First-principles data

HgSnSe2 (R-3m) by GGA-PBE -> average volume per atom 26.2 Å3/atom
SnGe4Te5 (Cm) by PET-OMAD-S (machine-learned potential) -> average volume per atom 27.0 Å3/atom
Ga6AsSb5 (Cm), (001)-plane biaxial strain: -0.5% by PET-MAD-S 1.6 (machine-learned potential) -> average volume per atom 27.6 Å3/atom
Na3Cl2Br (P-6m2), (0001)-plane biaxial strain: -3% by PW91 -> average volume per atom 23.4 Å3/atom
bismuth antimonide (F-43m) by MS2 -> average volume per atom 43.1 Å3/atom
Cd3Zn2S5 (R3m) by Stillinger-Weber (force field) -> average volume per atom 22.6 Å3/atom
Ga3InTeSe3 (P3m1), (0001)-plane biaxial strain: +3% by PBE+D3(BJ) -> average volume per atom 27.9 Å3/atom
Zn2CdMgO4 (Pm), (001)-plane biaxial strain: +1.6% by SevenNet-l3i5 (machine-learned potential) -> average volume per atom 13.6 Å3/atom
half-Heusler SnAuY (F-43m) by GGA-PBE -> average volume per atom 25.5 Å3/atom; vs observed: SnAuY (P63mc): volume = 22.87 Å³/atom (diffraction)
SrTiO3 (P4/mbm) by SevenNet-l3i5 (machine-learned potential) -> average volume per atom 12.3 Å3/atom; vs observed: SrTiO3 (Pm-3m): volume = 11.91 Å³/atom (diffraction)
PtVHfTe6 (P3m1), (0001)-plane biaxial strain: +0.75% by PBE+D3(BJ) -> average volume per atom 26.3 Å3/atom
HfBaS2 (R3m) by GGA-PBEsol -> average volume per atom 29.6 Å3/atom
Pt2Ti2SiGe (P-4m2), -1.2% strain applied along the [100] axis by GGA-PBE -> average volume per atom 17.4 Å3/atom
SnW3Se5Te3 (Pm), -4.5% strain applied along the [010] axis by PBE+D3(BJ) -> average volume per atom 22.5 Å3/atom
Co7Mo3Nb2W (R3m), (11-20)-plane biaxial strain: -0.75% by r2SCAN meta-GGA (remark: doubtful) -> average volume per atom 13.1 Å3/atom
LaNaCs2F6 (Fm-3m) by PET-MAD-S 1.6 (machine-learned potential) -> average volume per atom 19.7 Å3/atom
double perovskite strontium zinc tungstate (P21/c), (001)-plane biaxial strain: -2% by MACE-MPA-0 (machine-learned potential) -> average volume per atom 12.9 Å3/atom; vs observed: unstrained Sr2ZnWO6 (P21/c): volume = 12.52 Å³/atom (diffraction)
CdMg3N (Pm-3m) by GGA-PBEsol -> average volume per atom 16.2 Å3/atom
PbGeSi14 (P-42m), +0.8% strain applied along the [001] axis by PET-MAD-S 1.6 (machine-learned potential) -> average volume per atom 21.4 Å3/atom
ordered CdS0.5Se0.5 (R3m), (0001)-plane biaxial strain: +2% by GGA-PBEsol -> average volume per atom 26.8 Å3/atom
InTe (Fm-3m), +0.5% biaxial strain in the (001) plane by GGA-PBE -> average volume per atom 31.2 Å3/atom; vs observed: unstrained InTe (Fm-3m): volume = 29.22 Å³/atom (diffraction)
fcc nickel by rSCAN -> average volume per atom 10.5 Å3/atom; vs observed: volume = 10.94 Å³/atom (diffraction)
Ta2CSi (Pmm2) by GGA-PBE -> average volume per atom 14.6 Å3/atom
Pb2NaO6I (Fm-3m) by MACE-MPA-0 (machine-learned potential) -> average volume per atom 14.2 Å3/atom